- HfTaSi2C4 (P3m1): r2SCAN softest optical mode frequency at q = 0 (negative if unstable) 61.92 cm⁻¹
- Sr2CaPbTe4 (P2/m), +1% uniaxial strain along [001]: RS-DDH computed Eg 2.90 eV
- FeB-type hafnium monosilicide (Pnma), at p = 7.5 GPa: HSE06 atomic volume 16.3 Å³/atom [measured: HfSi (Pnma) at ambient pressure: volume 16.97 Å³/atom (diffraction)]
- Ta2Ti3Ir (R-3m): PBEsol atomic volume 16.2 Å³/atom
- NaLiRaSnSe4 (I-4): RS-DDH computed Eg 3.25 eV
- In2Ga2PSbAsN (Pm): r2SCAN formation energy -0.15 eV atom⁻¹
- B20 RuGe (P213): SevenNet-0 (machine-learned potential) atomic volume 14.7 Å³/atom
- Ti4AuAg (Cmmm): EAM (force field) (remark: doubtful: it relaxed to a cell whose proportions differ from the given one's by over 8%; without LO-TO splitting) top zone-centre optical mode 262 cm⁻¹